DFT results

In2AlP3 (space group Imm2) / r²SCAN / modulus of rigidity (G) 39 GPa / Young's modulus E 101 GPa
Ti6Fe7Al16 (space group Fm-3m) / r²SCAN / modulus of rigidity (G) 84 GPa / Young's modulus E 205 GPa
Mg2RuO4 (space group P4_122) / r²SCAN / modulus of rigidity (G) 67 GPa / Young's modulus E 177 GPa
Te2SeO7 (space group Pmn21) / r²SCAN / modulus of rigidity (G) 18 GPa / Young's modulus E 45 GPa
elpasolite CLYB / r2SCAN+rVV10 / modulus of rigidity (G) 13 GPa / Young's modulus E 32 GPa
beta-DyAl3 / r²SCAN / modulus of rigidity (G) 66 GPa / Young's modulus E 157 GPa
TiNiPt6 (space group P4/mmm) / r²SCAN / modulus of rigidity (G) 102 GPa / Young's modulus E 270 GPa
SnIrO4 (space group Cmmm) / r²SCAN / modulus of rigidity (G) 91 GPa / Young's modulus E 241 GPa
Ca3Pd4Si4 (space group Immm) / r²SCAN / modulus of rigidity (G) 45 GPa / Young's modulus E 117 GPa
barium zirconium borate (BaZr(BO3)2) (space group R-3c) / r2SCAN+rVV10 / modulus of rigidity (G) 35 GPa / Young's modulus E 94 GPa
RaSbO2Cl (space group Cmcm) / r2SCAN+rVV10 / modulus of rigidity (G) 21 GPa / Young's modulus E 54 GPa
LaSiTe3 (space group R-3) / r2SCAN+rVV10 / modulus of rigidity (G) 11 GPa / Young's modulus E 29 GPa
Na2MgH4 (space group I4/mmm) / r2SCAN+rVV10 / modulus of rigidity (G) 26 GPa / Young's modulus E 62 GPa
Bi3AsTe3 (space group P2_1/m) / r2SCAN+rVV10 / modulus of rigidity (G) 18.3 GPa / Young's modulus E 45 GPa
Rb4U3O8(AsO4)2 (space group P2_1/m) / r2SCAN+rVV10 / modulus of rigidity (G) 27 GPa / Young's modulus E 66 GPa
delafossite cuprous chromite / r2SCAN+U / modulus of rigidity (G) 57 GPa / Young's modulus E 155 GPa
Ruddlesden-Popper SrSm2Al2O7 / r²SCAN / modulus of rigidity (G) 114 GPa / Young's modulus E 285 GPa; vs measured: shear modulus 109.1 GPa (polycrystal, sound velocity), Young's modulus 252.3 GPa (polycrystal, 94.8% dense, sound velocity)
NaCl-type strontium oxide / r²SCAN / modulus of rigidity (G) 60 GPa / Young's modulus E 148 GPa; vs measured: shear modulus 59 GPa (cubic, 293 K, polycrystal average from single-crystal data), Young's modulus 146.9 GPa (240 K, Hill average of single-crystal elastic constants)
Ni5GeP (space group P4/mmm) / r²SCAN / modulus of rigidity (G) 80 GPa / Young's modulus E 213 GPa
YCuTe2 (space group P2/m) / r²SCAN / modulus of rigidity (G) 22 GPa / Young's modulus E 57 GPa
Sr2Nb5O9 (space group P4/mmm) / r²SCAN / modulus of rigidity (G) 109 GPa / Young's modulus E 276 GPa
NaNi4P3 (space group P4/mmm) / r²SCAN / modulus of rigidity (G) 69 GPa / Young's modulus E 177 GPa
ordered CdSn0.5Si0.5P2 (space group I-4) / r²SCAN / modulus of rigidity (G) 36 GPa / Young's modulus E 93 GPa
calcium magnesium silicide (CaMgSi) (space group Pnma) / r²SCAN / modulus of rigidity (G) 44 GPa / Young's modulus E 104 GPa